PBEsol+D3 run on NH4At (Imm2), +2% biaxial strain in the (001) plane, other dimensions held finished: computed band-gap energy = 3.41 eV
DD-RSH-CAM run on In₃AlAs₄ (P3m1), (0001) biaxial strain, ε∥ = +1.5%, ε⊥ = 0 finished: computed band-gap energy = 0.69 eV
DD-RSH-CAM run on wurtzite zinc telluride, under +1.12% shear between [0001] and [11̄00] finished: computed band-gap energy = 2.47 eV [experiment: ZnTe (P63mc): band gap = 2.3 eV (nanostructure, micro-photoluminescence of single nanowires at room temperature)]
DFT (r2SCAN) run on TaNb₃CN₃ (P4mm) finished: computed band-gap energy = 0.00 eV
DFT (PBEsol) run on GeSi₂ (I4̄m2), -2% (001) biaxial strain finished: computed band-gap energy = 0.21 eV
HSE06@PBE run on α-osmium tetraphosphide (P2₁/c) finished: computed band-gap energy = 1.24 eV [experiment: band gap = 0.4 eV (r, CdP4 type, powder, 300 to 500 K, thermal gap, twice the resistivity activation energy, resistivity vs temperature)]
DFT (PBEsol) run on CdHOBr (P6₃mc), +1.5% (0001) biaxial strain finished: computed band-gap energy = 1.59 eV
GW (G₀W₀@PBEsol) run on antimony(III) oxyfluoride (SbOF) (Pna2₁) finished: computed band-gap energy = 5.27 eV
optB86b-vdW run on Ti₂CSn (R3̄m) finished: computed band-gap energy = 0.00 eV
DFT (PBEsol) run on Cd6Te5Se (Cm), +1.5% biaxial strain in the (010) plane finished: computed band-gap energy = 0.34 eV
PBEsol+SOC run on PrNiB₂ (Amm2) finished: computed band-gap energy = 0.00 eV
DFT (PBEsol) run on Y₂ScGaN₄ (Pmmm) finished: computed band-gap energy = 0.39 eV
DFT (LDA) run on BaLaScHfO₆ (R3) finished: computed band-gap energy = 4.22 eV
DFT (PBEsol) run on BeScAlSe₄ (I4̄) finished: computed band-gap energy = 1.92 eV
HSE03+SOC run on eta-AuSn₄ (Ccce), +1.6% (001) biaxial strain finished: computed band-gap energy = 0.00 eV
HISS run on Al5N2Sb2P (Cm) finished: computed band-gap energy = 0.00 eV